First-principles data

When H3PSe4 (Cm, No. 8) is calculated with rev-vdW-DF2, the volume is 22 Å³ per atom. We ran SevenNet-0 (machine-learned potential) on CaPbSeS (P4mm, No. 99) and found that its elastic constant C44 is 16.56 GPa, its Poisson's ratio (Hill average) is 0.289, its longitudinal speed of sound in a polycrystal is 3.847 km/s, its transverse speed of sound in a polycrystal is 2.094 km/s and its elastic Debye temperature is 232.1 K. We ran DFT-LDA on HfCo2NiSi5 (P3m1, No. 156) (uniaxial strain ε = +1.6% along [0001]) and found that its density of states within about 0.2 eV of the Fermi level is 0.388 states/eV per atom. When CoNi2Ga (P4/mmm, No. 123) is calculated with DFT-LDA, the formation energy is -0.2 eV per atom. We ran EAM (force field) on Zr2PdCu (P4/mmm, No. 123) (uniaxial strain ε = +2% along [110]) (remark: doubtful: it relaxed to a cell whose proportions differ from the given one's by over 8%) and found that its energy relative to the unstrained cell is 1.531 meV/atom and its uniaxial stress, positive in tension is 1.384 GPa. In experiments on C6H4BCl3N2Se (C2/m) at ambient pressure, the volume is 14.43 Å³/atom (296 K, diffraction). When C6H4BCl3N2Se (C2/m, No. 12) (external pressure of 3 GPa) is calculated with rVV10, the volume is 12 Å³ per atom. When wurtzite-derived orthorhombic zinc tin nitride (Pna2_1, No. 33) is calculated with DFT (PBEsol), the volume is 13 Å³ per atom. In the lab, TiO2 (anatase, I41/amd) shows an electron mass of 1 m_e (approximate). When brookite (titania) is calculated with r2SCAN meta-GGA, the electron effective mass is 1.37 electron masses. When Pt8Cu (I4/mmm, No. 139) (at the lattice parameters of Rh8Cu) is calculated with DFT (PBEsol), the elastic constant C33 is 550.2 GPa, the elastic constant C44 is 171.1 GPa, the Poisson's ratio (Hill average) is 0.366, the longitudinal speed of sound in a polycrystal is 5.230 km/s, the transverse speed of sound in a polycrystal is 2.401 km/s and the elastic Debye temperature is 339.5 K. We ran DFT (PBEsol) on manganese(II) sulfide (MnS) (P6_3mc, No. 186) (at the lattice parameters of MgS) and found that its calculated band gap is 0.0 eV. We ran DFT-LDA on CsMnSb (P4/nmm, No. 129) (at the lattice parameters of RbMnSb) and found that its calculated smallest direct gap is 0.408 eV. As measured, TiFeCoSi (F-43m) has a saturation moment per atom of 0.3108 μB (magnetometry). We ran r2SCAN meta-GGA on TiFeCoSi (P4_222, No. 93) and found that its magnetic moment is 0.2 μB per atom.